DFT results

Calculations on NdPO4 (P21/c) with PBE0 (remark: of the electrons alone, at long wavelengths) yield an optical index n of 1.78 and a birefringence of 0.0664. As measured, it has a refractive index of 1.795 (monazite, at 589 nm, middle principal value, natural mineral). Calculations on Ruddlesden–Popper Ti2Sr3O7 with BLYP yield a ΔHf of -3.2 eV atom⁻¹. Calculations on NbCsB2O6 (No. 31) (on the r2SCAN structure) with HISS yield a theoretical direct band gap of 5.91 eV. With vdW-DF3-opt2, we obtain for rock-salt CrN (Fm-3m) (remark: without LO-TO splitting) a highest-frequency Γ mode without LO–TO splitting of 547 1/cm. In the lab, CrN (Fm-3m) shows a highest zone-centre phonon of 403 cm⁻¹ (film, 300 K, far-infrared ellipsometry). With revPBE+D3, we obtain for ZrSi2 (Cmcm) a bulk modulus B of 142 GPa. With BLYP, we obtain for Ti2GeC MAX phase (P63/mmc) a bulk modulus B of 138 GPa. When it is measured, the bulk modulus is 211 GPa (MAX phase). Calculations on skutterudite RhSb3 with optB88-vdW yield a mean atomic volume of 26 Å3/atom. In experiments on it, the volume is 24.59 Å³/atom (diffraction). Calculations on delafossite CuLaO2 (No. 166) with optB88-vdW yield a theoretical direct band gap of 2.60 eV. Calculations on cubic perovskite ZrBaO3 with DFT (LDA) yield an isotropic shear modulus of 104 GPa, an aggregate Young's modulus of 260 GPa, an isotropic transverse contraction ratio of 0.253, a single-crystal elastic constant C11 of 351 GPa, a single-crystal elastic constant C12 of 87.5 GPa and a single-crystal elastic constant C13 of 87.5 GPa. When ZrBaO3 (Pm-3m) is measured, the shear modulus is 103 GPa, the Young's modulus is 240.5 GPa (polycrystal, 96% dense, 298 K) and the Poisson's ratio is 0.31. Calculations on In4Te3 (No. 58) (on the r2SCAN+rVV10 structure) with evGW0 yield a theoretical direct band gap of 0.60 eV. As measured, it has a band gap of 0.48 eV. With r2SCAN+rVV10, we obtain for huntite-type GdFe3B4O12 a bulk modulus B of 184 GPa. With BEEF-vdW, we obtain for theta-Al13Fe4 a mean atomic volume of 14 Å3/atom. Calculations on CeB4 (P4/mbm) with rev-vdW-DF2 yield a net spin moment of 0.0 μB/atom. With BEEF-vdW, we obtain for Cd2EuP2 (No. 164) a ΔHf of -0.6 eV atom⁻¹. Calculations on cubic perovskite ZrCaO3 with LAK yield a mean atomic volume of 14 Å3/atom. Experiment gives ZrCaO3 (Pm-3m) a volume of 12.99 Å³/atom (diffraction). With HSEsol, we obtain for CsYHgSe3 (Cmcm) a lattice parameter along the a axis of 4.217 angstrom, a b-axis lattice constant of 15.895 angstrom and a cell length c of 10.959 angstrom. In the lab, it shows a = 4.223, b = 15.839, c = 10.997 Å (153 K, diffraction, on the paper's own axes).